| crystal | symmetry | system | measured | functional | result |
|---|---|---|---|---|---|
| UPdIn | P-62m | - | ordered moment 1.5 μB (for U) | r2SCAN+SOC | electronic density of states near the Fermi level (within about 0.2 eV) 1.149 states/eV per atom; largest local spin magnetic moment μ_spin 2.361 Bohr magnetons; maximum absolute site-resolved orbital moment m_orb 1.265 Bohr magnetons |
| TaRhCoZn | I-4m2 | (100) surface, 8.0 Å film | - | HSE06 hybrid DFT | electronic density of states near the Fermi level (within about 0.2 eV) 0.553 states/eV per atom |
| (100) Y3Ni2Si2 surface | Immm, orthorhombic | t_film = 6.0 Å | - | DFT (PBEsol) | electronic density of states near the Fermi level (within about 0.2 eV) 0.877 states/eV per atom |
| (110) ScHf4Rh5 surface | P4/mmm, tetragonal | t_film = 6.9 Å | - | r2SCAN meta-GGA | electronic density of states near the Fermi level (within about 0.2 eV) 0.579 states/eV per atom |
| (110) Sc8C2O surface | C2/m, monoclinic | t_film = 16.8 Å | - | DFT (PBEsol) | electronic density of states near the Fermi level (within about 0.2 eV) 1.181 states/eV per atom |
| CoPtSe4 | P2/m, monoclinic | two-dimensional crystal, N = 2 layers | - | DFT (PBEsol) | electronic density of states near the Fermi level (within about 0.2 eV) 0.685 states/eV per atom |
| LaRhGe2 | Cmcm, orthorhombic | - | - | DFT (PBEsol) | electronic density of states near the Fermi level (within about 0.2 eV) 0.519 states/eV per atom |
| (10-11) Co4Pd surface | R-3m, rhombohedral | t_film = 8.8 Å | - | r2SCAN meta-GGA | electronic density of states near the Fermi level (within about 0.2 eV) 0.803 states/eV per atom; spin polarization near the Fermi level -68.53 %; largest local spin magnetic moment μ_spin 2.176 Bohr magnetons |
| Ti2PdN | R-3m | (11-20) surface, 4.4 Å film | - | DFT (PBEsol) | electronic density of states near the Fermi level (within about 0.2 eV) 0.757 states/eV per atom |
| (010) ScPdAu4 surface | C2/m, monoclinic | t_film = 17.3 Å | - | DFT (PBEsol) | electronic density of states near the Fermi level (within about 0.2 eV) 0.420 states/eV per atom |
| (110) Fe2CoPt2Ni surface | P4mm, tetragonal | t_film = 7.5 Å | - | r2SCAN meta-GGA | electronic density of states near the Fermi level (within about 0.2 eV) 0.824 states/eV per atom; largest local spin magnetic moment μ_spin 3.427 Bohr magnetons |
| (101) Ta4MnSi surface | P4/mcc, tetragonal | t_film = 3.9 Å | - | r2SCAN meta-GGA | electronic density of states near the Fermi level (within about 0.2 eV) 0.897 states/eV per atom |
| TaZn8 | I4/mmm, tetragonal | - | - | WC | electronic density of states near the Fermi level (within about 0.2 eV) 0.393 states/eV per atom |
| (311) Pt surface | - | t_film = 5.9 Å | - | DFT-LDA | electronic density of states near the Fermi level (within about 0.2 eV) 1.236 states/eV per atom |
| ScHf2Zn9 | C2/m | (100) surface, 8.4 Å film | - | HSE06 hybrid DFT | electronic density of states near the Fermi level (within about 0.2 eV) 0.434 states/eV per atom |
| (110) Hf3Zn2 surface | P4/mmm, tetragonal | t_film = 6.8 Å | - | HSE06 hybrid DFT | electronic density of states near the Fermi level (within about 0.2 eV) 0.584 states/eV per atom |